Calculated properties

compound; symmetry; system; experimental value; method; remark; highest Γ-point phonon frequency [cm⁻¹]
hexagonal NiS; -; biaxial ε∥ = +2.4%, (0001) plane; unstrained NiS (R3m): highest zone-centre phonon = 370 cm⁻¹ (Raman); MACE-MPA-0 (machine-learned potential); without LO-TO splitting; 257
PbCdI4; P3m1, trigonal; biaxial ε∥ = +3.6%, (0001) plane; -; PET-OMAD-S+D3(BJ) (machine-learned potential); without LO-TO splitting; 129
xenotime YPO4; -; -; highest zone-centre phonon = 1058 cm⁻¹ (Raman); PET-MAD-S 1.6 (machine-learned potential); without LO-TO splitting; 1016
β-GaSe; P6_3/mmc, hexagonal; -; highest zone-centre phonon = 306.4 cm⁻¹ (hexagonal layered (beta), single crystal, Raman scattering); PBE+D3(BJ); without LO-TO splitting; 310
ordered Ge0.75Si0.25; P-6m2, hexagonal; uniaxial strain ε = +1.5% along [0001]; -; Tersoff (force field); without LO-TO splitting; 425
KAgF2; P-3m1, trigonal; -; -; LDA; without LO-TO splitting; 307
AgP2BiS6; -; two-dimensional structure, in the AgP2BiSe6 lattice; -; PBE; without LO-TO splitting; 528
ordered In0.75Ga0.25Sb0.5P0.5; Cmm2, orthorhombic; pressure: 2 GPa; -; PBEsol; without LO-TO splitting; 309
ErNbC2; R-3m, rhombohedral; -; -; MACE-MPA-0 (machine-learned potential); without LO-TO splitting; 564
zinc blende BN; -; biaxial ε∥ = -2%, (001) plane; unstrained BN (zinc blende (cubic), F-43m): highest zone-centre phonon = 1056 cm⁻¹ (Raman scattering); PBE+D4; without LO-TO splitting; 1090
InTe; P6_3/mmc, hexagonal; biaxial ε∥ = -3.6%, (0001) plane; -; PBE+D3(BJ); without LO-TO splitting; 213
Ta3NbWMo3; Cmm2; -; -; PBE; without LO-TO splitting; 224
MgGeN2; R-3m, rhombohedral; biaxial ε∥ = +2%, (0001) plane; -; MACE-MPA-0+D3(BJ) (machine-learned potential); without LO-TO splitting; 612
RbCuTe; P4/nmm, tetragonal; -; -; PBE+D3; without LO-TO splitting; 131
ordered Ge0.3Si0.7; Cm, monoclinic; -; Ge0.3Si0.7 (alloy, Fd-3m): highest zone-centre phonon = 499 cm⁻¹ (film, Raman); LDA; without LO-TO splitting; 500
TaMoCo2; Cmmm, orthorhombic; -; -; PBEsol; without LO-TO splitting; 265